DFT results

We ran SCAN on AlOCl [Pmmn] and found that its mean atomic volume is 15.1 A^3/atom. When it is measured, the volume is 16.71 Å³/atom (diffraction).
When InPd3Si4 [R-3m] is calculated with DFT (r2SCAN), the mean atomic volume is 15.4 A^3/atom.
When Fe3RbO5 [Fm-3] is calculated with r²SCAN+U, the maximum on-site magnetic moment is 3.65 μB, the magnetisation μ0M is 0.00 T and the energy of the lowest non-ferromagnetic order relative to the ferromagnetic state is -286 meV per magnetic atom.
We ran r²SCAN+U on Fe3Zn23BiO30 [Cm] and found that its mean atomic volume is 11.8 A^3/atom.
We ran r²SCANh on Ga2MgS4 [I-4] and found that its computed minimum direct band gap is 4.03 eV, its computed Eg (with SOC) is 4.01 eV, its density ρ is 3.13 g/cm^3 and its ΔE vs. competing phases is 5 meV atom⁻¹.
We ran DFT (r2SCAN) on Al2Mn5Si3 [P4/nmm] and found that its formation energy from the elements is -0.28 eV per atom.
We ran G₀W₀@r²SCAN on Ga3Nb5 [I4/mcm] (start: r²SCAN) and found that its G0W0 quasiparticle lifetime of electrons 2 eV above the Fermi level is 6.7 fs, its G0W0 electron inelastic scattering length at 2 eV is 1.7 nm, its hot-hole lifetime at 2 eV (G0W0) is 5.3 fs, its hole IMFP at 2 eV (G0W0) is 1.0 nm and its G0W0 electron inelastic scattering length at 5 eV is 0.5 nm.
We ran r²SCAN+rVV10 on PtCuS2 [Pnnm] and found that its mean atomic volume is 17.4 A^3/atom.
We ran DFT (r2SCAN) on Al2O3 [P61] and found that its net magnetic moment μ is 0.00 μB per atom.
When SnCrSeO4 [P1] is calculated with r²SCAN+U+rVV10, the maximum on-site magnetic moment is 2.46 μB, the magnetisation μ0M is 0.03 T, the abs(P(EF)) is 54 % and the energy of the lowest non-ferromagnetic order relative to the ferromagnetic state is -24 meV per magnetic atom.
When GaBe2Ni4Mn [P4/nmm] is calculated with DFT (r2SCAN), the modulus of rigidity is 88 GPa and the modulus of elasticity in tension is 226 GPa.
We ran r²SCAN+rVV10 on MgGeBi2 [P-1] and found that its mean atomic volume is 29.5 A^3/atom.